Simulation summary

Calculations on orthorhombic barium cuprate (BaCuO2) [No. 65] with r²SCAN+D3(BJ)-ATM yield a mean atomic volume of 15 Å³ per atom. Measurements on HgSe (F-43m) find a volume of 28.15 Å³/atom (diffraction). With PBEsol, we obtain for HgSe [Cmc21] a mean atomic volume of 29 Å³ per atom. With LDA, we obtain for cubic Ag3SO4F [No. 215] a mean atomic volume of 13 Å³ per atom. Calculations on tetragonal Sc2SbTe [No. 123] with PET-OMAD-S (machine-learned potential) yield a mean atomic volume of 24 Å³ per atom. Calculations on monoclinic HfSnSi2O8 [No. 10] with PBEsol yield a mean atomic volume of 10 Å³ per atom. With vdW-DF2, we obtain for YAlAs2 [P3m1] a mean atomic volume of 31 Å³ per atom. With SevenNet-0 (machine-learned potential), we obtain for tetragonal sodium bismuth titanate (NaBiTi2O6) [No. 99] a mean atomic volume of 13 Å³ per atom. With PBEsol, we obtain for trigonal Sn2Ni2ScLa [No. 164] (at 3 GPa) a mean atomic volume of 20 Å³ per atom. With r²SCAN+rVV10, we obtain for monoclinic ordered Sb2Te2Se0.5S0.5 [No. 10] a mean atomic volume of 30 Å³ per atom. Calculations on orthorhombic AgIrCaBaN [No. 74] (-0.5% biaxial strain in the (001) plane) with HSE06 yield a mean atomic volume of 22 Å³ per atom. Calculations on monoclinic Zn2Rb2OSe2 [No. 12] (+2% uniaxial strain along [100]) with PET-OMat-S+D3(BJ) (machine-learned potential) yield a mean atomic volume of 24 Å³ per atom. With PBEsol, we obtain for Cd6STe5 [P-3m1] a mean atomic volume of 26 Å³ per atom.